DFT results

Within GGA-PBE, MnRu3Sn6 [P-4c2] is found to have a magnetic moment per atom of 0.00 μ_B/atom.
Within vdW-DF-cx, inverse perovskite PbBa3O [Pm-3m] is found to have a G_VRH of 27.96 GPa, a Hill Young's modulus E_H of 68.38 GPa, a c11 of 76.55 GPa, a c12 of 23.39 GPa, a c44 of 28.92 GPa and a Poisson's ratio (Hill) of 0.223.
Within MACE-MPA-0 (machine-learned potential), Ru2Rh3CoAl6 [Pmmm] is found to have a G_VRH of 124.5 GPa, a Hill Young's modulus E_H of 309.1 GPa, a Poisson's ratio (Hill) of 0.241, a v_L (polycrystal) of 6.912 km s⁻¹, a speed of sound (shear waves, polycrystal) of 4.035 km s⁻¹ and a Debye temperature from elastic constants of 563.2 K.
KNaH4N2 [Pm] (at 3 GPa) was studied in GGA-PBE, where its computed min. direct gap equals 2.035 eV.
AlAgNi2 [Fm-3m] was studied in DFT-LDA, where its near-Fermi-level density of states (DOS, window half-width ≈ 0.2 eV) equals 0.550 states/eV per atom and its mean magnitude of the group velocity on the Fermi surface equals 5.479 10⁵ m/s.
Within HSE06@PBE, AgCsO [I4/mmm] is found to have a computed bandgap energy of 2.95 eV.
Within PBE0@PBE, LiNbO3-type SnZnO3 [R3c] (+1% uniaxial strain along [11-20]) is found to have a computed min. direct gap of 3.762 eV. Experiment gives unstrained SnZnO3 (R3c) a band gap of 3.4 eV.
alpha-GaN (+0.75% biaxial strain in the (0001) plane) was studied in PET-OMat-S+D3(BJ) (machine-learned potential), where its V/N equals 11.7 Å³ per atom. When unstrained GaN (P63mc) is measured, the volume is 11.52 Å³/atom (diffraction).
Within GGA-PBE, WSnO5 [Pm] (-3.6% uniaxial strain along [001]) (remark: doubtful) is found to have a directional harmonic mean hole mass ⟨1/m_h*⟩⁻¹ of 2.086 m_e.
W4S5Se3 [Cm] (+0.5% uniaxial strain along [001]) was studied in GFN1-xTB (tight binding), where its average electron effective mass equals 0.61 m_e.
Co3Mn3AsP2 [P-62m] was studied in PET-OMat-S (machine-learned potential), where its G_VRH equals 76.36 GPa, its Hill Young's modulus E_H equals 199.0 GPa, its c11 equals 267.3 GPa, its c12 equals 105.0 GPa, its c13 equals 127.1 GPa and its c33 equals 263.6 GPa.
CuIr [Cmmm] was studied in rev-vdW-DF2 (remark: doubtful: it includes the strain energy of another functional's geometry), where its E_f equals 0.20 eV/atom.
Ti4GaC2Bi [P-6m2] (+0.75% uniaxial strain along [0001]) was studied in GGA-PBE, where its cell parameter a equals 3.184 Å, its unit cell dimension c equals 13.71 Å, its density equals 6.816 g/cm3, its avg. NN distance r_NN equals 2.347 Å, its min. Ga–1NN distance equals 2.872 Å and its longest Ga–neighbour distance in the first coordination sphere equals 3.184 Å.
Within WC, a two-dimensional (2D) nanosheet of HfVS2Se2 is found to have a near-Fermi-level density of states (DOS, window half-width ≈ 0.2 eV) of 0.438 states/eV per atom, a spin polarisation of the electronic states near the Fermi level of 75.24 % and a maximum local spin moment of 1.059 μB.
Within GGA-PBE, ReW [Cmmm] (+2% biaxial strain in the (100) plane) is found to have a V/N of 15.9 Å³ per atom.
w-BN [P63mc] (+2% biaxial strain in the (10-10) plane) was studied in GGA-PBE, where its computed bandgap energy equals 5.20 eV. In experiments on unstrained BN (phase not stated), the band gap is 5.8 eV (298 K).
Within WC, LiIn4F5 [R-3m] is found to have an E_f of -1.81 eV/atom.
PbNa2PBr [Cmmm] was studied in PET-OMAD-S (machine-learned potential), where its E_f equals -0.45 eV/atom.
rutile TiO2 [P42/mnm] was studied in r²SCAN (remark: doubtful: two programs disagree under PBEsol), where its low-frequency dielectric constant equals 483.9. Measurements on TiO2 (P42/mnm) find a static permittivity of 90 (rutile, microwave substrate).
ZnHgS2 [P3m1] (+1.6% uniaxial strain along [0001]) was studied in GGA-PBE (remark: without LO-TO splitting), where its highest phonon wavenumber at q = 0 (without LO–TO splitting) equals 300 1/cm.
ZnGeN2 [R3m] (-2% uniaxial strain along [0001]) was studied in GGA-PBEsol, where its cell parameter a equals 3.197 Å, its unit cell dimension c equals 15.44 Å, its density equals 6.050 g/cm3, its avg. NN distance r_NN equals 1.868 Å, its min. Zn–1NN distance equals 1.953 Å and its longest Zn–neighbour distance in the first coordination sphere equals 2.049 Å.
Within PET-OMAD-S (machine-learned potential), rocksalt InP is found to have a G_VRH of 37.85 GPa, a Hill Young's modulus E_H of 98.11 GPa and a relative energy vs. the sphalerite-type polymorph of 182.9 meV/atom. Experimentally, InP (F-43m) has a shear modulus of 34.3 GPa (isotropic average of measured elastic constants) and a Young's modulus of 86 GPa.
Ga5P2As3 [R3m] (-1.5% biaxial strain in the (0001) plane) was studied in GGA-PBEsol, where its average electron effective mass equals 0.07 m_e.
Within DFT-LDA, Al3InN4 [P3m1] is found to have a V/N of 11.4 Å³ per atom.